Calculated properties

| crystal | space group | system | theory | remark | result | lab value |
|---|---|---|---|---|---|---|
| γ′-Ni3Al | Pm-3m | - | B3LYP | - | aggregate shear modulus 81.5 GPa; polycrystalline elastic modulus E 210 GPa; Poisson's ratio (polycrystalline average) 0.291; second-order elastic constant C11 230 GPa; second-order elastic constant C12 137 GPa; second-order elastic constant C13 137 GPa | shear modulus 77.8 GPa (L1_2), Young's modulus 203.1 GPa (cubic L12, ceramic, 300 K), Poisson's ratio 0.305 (polycrystal, 298 K), C11 223 GPa (L1_2, single crystal, 298 K), C12 149 GPa |
| Ni2ZrAl | Fm-3m | - | revTPSS | - | magnetic moment 0.00 μB per atom | - |
| CrSb₂ (chromium diantimonide) | Pnnm | - | PBE0 | in its own antiferromagnetic order | magnetic moment 0.00 μB per atom | CrSb2 (I4/mcm): saturation moment per atom 0.4 μB (saturation moment) |
| wurtzite zinc(II) sulfide | P6₃mc | - | vdW-DF2 | - | lattice constant a 3.935 Å; lattice constant c 6.469 Å | a = 3.82, c = 6.238 Å (wurtzite) |
| rhombohedral elemental bismuth | R3̄m | - | RPBE | - | compression modulus 20 GPa | bulk modulus 31.5 GPa (300 K) |
| CdCl2-type nickel diiodide | R3̄m | - | optB86b-vdW | - | lattice constant a 3.920 Å; lattice constant c 19.027 Å | a = 3.892 Å (CdCl2 type) |
| PbSiO3 | P2/c | - | PBEsol | - | lattice constant a 11.209 Å; b lattice parameter 7.044 Å; lattice constant c 13.006 Å; angle between the a and c axes 119.49 degrees | a = 11.195, b = 7.037 Å (single crystal, single-crystal X-ray diffraction, on the paper's own axes) |
| monoclinic GaTe | C2/m | - | r2SCANh | the highest polar mode's | Γ-point TO mode frequency 278 cm⁻¹ | - |
| chalcopyrite-type zinc silicon diphosphide | - | - | HSE06+D3 | - | aggregate shear modulus 59.4 GPa; polycrystalline elastic modulus E 149 GPa; Poisson's ratio (polycrystalline average) 0.253; second-order elastic constant C11 156 GPa; second-order elastic constant C12 69.7 GPa; second-order elastic constant C13 75.5 GPa | - |
| o-lithium tetrahydridoborate | - | - | vdW-DF3-opt2 | - | lattice constant a 6.951 Å; b lattice parameter 4.344 Å; lattice constant c 6.557 Å | - |
| PtCe | Cmcm | - | rev-vdW-DF2 | - | Ce spin moment 0.55 μ_B | - |
| rutile zinc(II) fluoride | - | - | BEEF-vdW | - | compression modulus 89 GPa | bulk modulus 105.15 GPa (rutile, 296 K, adiabatic, Hill average from single-crystal elastic constants, ultrasonic pulse) |
| portlandite (hydrated lime) | - | - | HSEsol, Reuss's bound, as under hydrostatic pressure | - | compression modulus 33 GPa | bulk modulus 31.6 GPa (single crystal, Brillouin scattering) |
| Ta₂Mn₃O₈ | I4₁/a | - | LDA | - | atomic volume 11.2 A^3/atom | volume 11.81 Å³/atom (100 K, diffraction) |
| Pb₅S₂I₆ | C2/m | - | PBE0 | - | calculated band gap 3.21 eV | optical gap 2.0 eV (single crystal, 298 K, approximate value, reflectance) |
| chalcopyrite zinc silicon diarsenide | - | - | r2SCAN | - | calculated lowest direct bandgap 1.43 eV | smallest direct gap 2.12 eV (300 K, reflectance spectra) |
| hcp Tm | P63/mmc | - | r2SCAN+D4 | - | aggregate shear modulus 33.4 GPa; polycrystalline elastic modulus E 80.7 GPa; Poisson's ratio (polycrystalline average) 0.208; second-order elastic constant C11 94.5 GPa; second-order elastic constant C12 32.6 GPa; second-order elastic constant C13 17.9 GPa | shear modulus 30.5 GPa (hcp, 300 K), Young's modulus 75 GPa, Poisson's ratio 0.213 (hcp), C11 92.5 GPa (ultrasonic velocities at room temperature), C12 33.5 GPa (ultrasonic velocities at room temperature) |
| Ba3Tb2P4S16 | Pbcn | on the r2SCAN structure | HISS | 4f levels left out | calculated band gap 3.84 eV | - |
| C15 ScAl2 | Fd-3m | - | AM05 | - | ΔEf -0.49 eV/atom | formation enthalpy -141.6 kJ/mol (reaction calorimetry) |
| manganosite (manganous oxide) | - | - | BLYP | - | Mn spin moment 4.07 μ_B | ordered moment 5 μB (for Mn, neutron diffraction) |
| HoCoO3 | Pnma | - | r2SCAN+rVV10 | - | atomic volume 10.0 A^3/atom | volume 10.27 Å³/atom (diffraction) |
| dolomite (calcium magnesium dicarbonate) | - | - | PBE | of the electrons alone, at long wavelengths | refractive index (RI) 1.66; birefringence Δn 0.187 | refractive index 1.6 (dolomite, average index), size of the birefringence 0.18 (dolomite, single crystal) |
| austenitic GaMnNi₂ | - | - | MS2 | - | atomic volume 11.9 A^3/atom | - |
| C15 Rh₂Lu | Fd3̄m | - | LDA | - | ΔEf -0.75 eV/atom | - |
| Ti₃Nd₂BaO₁₀ | P2₁/m | - | r2SCAN+D3 | it relaxed far from the starting structure | static dielectric constant κ 67.0 | Ti3Nd2BaO10 (phase not stated): static permittivity 60 (ceramic, at 4.2 GHz) |
| orthorhombic neodymium gallium oxide | - | - | r2SCAN | the highest of several in any direction | zone-centre longitudinal optic mode frequency 654 cm⁻¹ | - |
| L12 trinickel silicide | - | - | OFR2 | - | atomic volume 10.4 A^3/atom | - |
| rocksalt lithium hydride | - | - | vdW-DF-cx | - | vL 10.6 km/s; vT 7.24 km/s; Debye characteristic temperature 1159 K | longitudinal speed of sound 10.15 km/s (polycrystal, 298 K, 7Li isotope, Voigt average of single-crystal constants, ultrasound), transverse speed of sound 7.18 km/s (polycrystal, 298 K, 6Li isotope, ultrasound), Debye temperature 953 K (0 to 300 K, calorimetric, 7Li isotope, average over 0-300 K) |
| Mn2ZnAs2 | P-3m1 | on the r2SCAN structure | HSE06 | - | calculated lowest direct bandgap 1.25 eV | - |
| α-moly disilicide | - | - | PBE0 | - | aggregate shear modulus 209 GPa; polycrystalline elastic modulus E 482 GPa; Poisson's ratio (polycrystalline average) 0.155; second-order elastic constant C11 455 GPa; second-order elastic constant C12 121 GPa; second-order elastic constant C13 96.1 GPa | shear modulus 191 GPa, Young's modulus 407 GPa, Poisson's ratio 0.165 (tetragonal, about 95% dense, 5.991 g/cc), C11 417 GPa, C12 104.2 GPa, C13 83.8 GPa |
| B1 lead monotelluride | - | - | r2SCAN0 | - | second-order elastic constant C33 119 GPa; second-order elastic constant C44 16.5 GPa; second-order elastic constant C66 16.5 GPa | C44 13.43 GPa (altaite, 298 K) |
| gamma-cuprous iodide | - | - | PBEsol | - | static dielectric constant κ 7.8 | static permittivity 6.5 (experimental value quoted from Hanson et al.) |